DFT results

crystal	symmetry	case	lab value	functional	remark	result
Ru₂O₅	C2/c, monoclinic	C_O defect (site 3 of 3), substitution level 1/20	-	DFT (r2SCAN)	-	lattice parameter along the a axis 12.24 Å; b-axis length 4.722 Å; c lattice constant 5.266 Å; average distance from the dopant site to its 3 nearest neighbors 1.956 Å; volume change per atom 1.162 %
Mn3Cr5Fe3Si5	R3m	-	-	DFT (r2SCAN)	doubtful	formation enthalpy -0.20 eV per atom
SnCu₃ (0001) surface	P6₃/mmc, hexagonal	4.2 Å thick film	bulk SnCu3 (Cmcm): band gap = 0 eV (metallic, no gap)	DFT (PBEsol)	-	calculated VBM–CBM gap 0.00 eV
CdPbAsSb	I212121	-	-	AM05	-	calculated VBM–CBM gap 0.00 eV
Co₄IrTi	F4̄3m, cubic	Fe_Co defect, substitution level 1/16	-	DFT (PBEsol)	-	energy of substitution -0.14 eV
VTe₂	P3̄m1, trigonal	-	-	BEEF-vdW	-	mean density of states in a window of roughly ±0.4 eV centred on E_F 0.849 states/eV per atom; spin polarization near E_F 67.55 %; largest single-site spin moment (m_max) 1.410 μB
TiCs₂Br₅I	I4mm, tetragonal	-	-	hybrid DFT (HSE06)	-	volume 38.5 Å³/atom
ZrHf₄STe₉	Cm, monoclinic	-	-	r2SCAN+D3(BJ)	-	average interlayer distance d 6.749 Å
GaCl	C2/m, monoclinic	freestanding sheet, 2-layer stack	-	r2SCAN+D4	-	electron effective mass 0.10 m_e
V2CuGa	P21/m	(010) surface, 7.8 Å film	-	HISS	-	work function φ 3.90 eV
BiPb₂ScO₆ (010) surface	P2₁/c, monoclinic	11.7 Å thick film	-	DFT (LDA)	doubtful: it includes the strain energy of another functional's geometry	surface energy γ 1.04 J/m2
KCsSiH₆ (110) surface	F4̄3m, cubic	8.6 Å thick film	-	hybrid DFT (HSE06)	-	extent of the slab's atomic coordinates along the surface normal 7.907 Å; shortest interatomic distance d_min 1.583 Å
BaCaZn	C2/m	-	-	DFT (r2SCAN)	-	volume 38.9 Å³/atom
Ti2MoCu	P4/mmm	-	-	PET-MAD-S 1.6 (machine-learned potential)	without LO-TO splitting	ω_max(Γ) 284 cm^-1
BiZnSrF	P4/nmm, tetragonal	Sn_Bi defect, substitution level 1/8	-	r2SCAN+rVV10+SOC	-	calculated HOMO-LUMO energy gap ΔE_HL 0.000 eV
Pd₂Pt₃ (110) surface	I4/mmm, tetragonal	3.9 Å thick film	-	r2SCAN+SOC	-	mean density of states in a window of roughly ±0.2 eV centred on E_F 1.566 states/eV per atom
SiSb2Te4	R-3m	sheet, 1 layer	-	r2SCAN+rVV10	-	energy of cleavage 0.32 J/m2
PbCoNb	F4̄3m, cubic	-	-	DFT (LDA)	-	electron effective mass 1.27 m_e
Ga₄Se₃S	C2/m, monoclinic	freestanding sheet, 2-layer stack	-	MACE-MPA-0+D3(BJ) (machine-learned potential)	-	energy of cleavage 0.33 J/m2
hexagonal WO₃	P6/mmm, hexagonal	Ag_W defect, substitution level 1/6	-	r2SCAN+rVV10	-	energy of substitution 13.57 eV
ZnCd₄SeTe₄ (010) surface	Cm, monoclinic	6.7 Å thick film	-	MS0	doubtful: it includes the strain energy of another functional's geometry	surface energy γ 0.28 J/m2
CeBr₃ (0001) surface	P6₃/m, hexagonal	12.9 Å thick film	-	hybrid DFT (HSE06)	-	electron affinity χ 3.04 eV
NaH	Fm-3m	neutral Na vacancy, 54-atom cell, H-rich	-	AM05	doubtful: it includes the strain energy of another functional's geometry	formation energy E_f 2.55 eV
PdZrSb2	-	(100) film, about 8 Å thick (on the ordered crystal's own axes), with Sn for the outermost Sb	-	DFT (LDA)	-	mean density of states in a window of roughly ±0.2 eV centred on E_F 0.695 states/eV per atom
PbMn2Br6	-	sheet	-	DFT (LDA)	-	electron affinity χ 4.58 eV
RhLiNa₂H₆ (110) surface	Fm3̄m, cubic	7.6 Å thick film	-	MS-B86bl	doubtful: it includes the strain energy of another functional's geometry	surface energy γ 0.49 J/m2
VRb₂Cl₃F (100) surface	Immm, orthorhombic	4.2 Å thick film	-	AM05	not the ground state; doubtful: it includes the strain energy of another functional's geometry	surface energy γ 0.29 J/m2
CuAg₆Au₅ (001) surface	Immm, orthorhombic	12.0 Å thick film	-	DFT (PBEsol)	-	work function φ 4.70 eV
BiIrSc	F4̄3m, cubic	-	-	MS0	-	mean density of states in a window of roughly ±0.4 eV centred on E_F 0.767 states/eV per atom
Ag7Cu	P4/mmm	neutral B interstitial, 32-atom cell, Cu-rich	-	DFT (r2SCAN)	-	formation energy E_f 1.53 eV
Co₅TaTi₄ (101) surface	P4/mmm, tetragonal	11.4 Å thick film	-	DFT (r2SCAN)	-	mean density of states in a window of roughly ±0.2 eV centred on E_F 0.617 states/eV per atom; spin polarization near E_F 49.19 %; largest single-site spin moment (m_max) 1.520 μB
LaPdSn2	Cmcm	-	-	DFT (PBEsol)	-	volume 24.6 Å³/atom